{"compound": "NbPdSi", "space_group": "Pnma", "system": "+1% uniaxial deformation along [100]", "method": "r2SCAN", "unit-cell edge length a [Å]": 6.529, "length of lattice vector b [Å]": 3.731, "lattice parameter c [Å]": 7.445, "volumetric mass density [g/cm3]": 8.329, "mean NN distance [Å]": 2.511, "shortest bond length from Si to its first coordination sphere [Å]": 2.417, "measured": "NbPdSi (Pnma): a = 6.43, b = 3.767, c = 7.444 Å (Guinier powder X-ray diffraction, on the paper's own axes)"}
{"compound": "V₂TiReS₈", "space_group": "Pmm2", "method": "rVV10", "net spin moment [μB/atom]": 0.1}
{"compound": "SrRu₂Ga₅", "space_group": "Immm", "method": "PBEsol", "volumetric mass density [g/cm3]": 7.293, "mean NN distance [Å]": 2.557, "unit-cell edge length a [Å]": 3.915, "length of lattice vector b [Å]": 7.133, "lattice parameter c [Å]": 10.41, "mean distance between the ruthenium site and the 7 closest atoms [Å]": 2.513}
{"compound": "rock-salt thallium chloride", "system": "+2% (110) biaxial strain", "method": "PET-OMat-S (machine-learned potential)", "elastic strain energy [meV per atom]": 2.309, "half-trace of the in-plane stress tensor (compression negative) [GPa]": 0.512}
{"compound": "Ni₅AuIn₉", "space_group": "P31m", "method": "HSE06", "computed bandgap [eV]": 0.0}
{"compound": "NaSnF₂Br", "space_group": "P2₁/m", "method": "PBEsol", "remark": "doubtful", "average electron effective mass [m₀]": 0.64}
{"compound": "Ag₂CoNiAl₄", "space_group": "P4mm", "method": "r2SCAN", "volumetric mass density [g/cm3]": 6.601, "mean NN distance [Å]": 2.580, "unit-cell edge length a [Å]": 2.891, "lattice parameter c [Å]": 13.28, "mean distance between the silver site and the 14 closest atoms [Å]": 2.940}
{"compound": "MnAgIn₂Te₄", "space_group": "I-42m", "system": "+3% (001) biaxial strain, out-of-plane dimension fixed", "method": "PBEsol+DMFT", "maximum long-time d-shell magnetic moment in the paramagnetic phase [μB]": 4.086, "largest instantaneous d-shell moment m_inst [μB]": 4.147}
{"compound": "TiNb₂Cu", "space_group": "P4mm", "method": "PET-OMat-S (machine-learned potential)", "mean atomic volume [A^3/atom]": 16}
{"compound": "Pb₂Cd₄SSe₅", "space_group": "P3m1", "method": "HSE06", "mean atomic volume [A^3/atom]": 31}
{"compound": "Fe₃Pd₃Mn₂", "space_group": "Pmmm", "system": "+1.6% (001) biaxial strain", "method": "PBEsol", "remark": "not the ground state", "computed bandgap [eV]": 0.0}
{"compound": "MnFe₂PtPd₂", "space_group": "P2/m", "method": "AM05", "remark": "not the ground state", "density of states within about 0.2 eV of the Fermi energy [states/eV per atom]": 0.687, "spin polarization around the Fermi energy [%]": -46.44, "largest on-site spin moment [μB]": 3.510}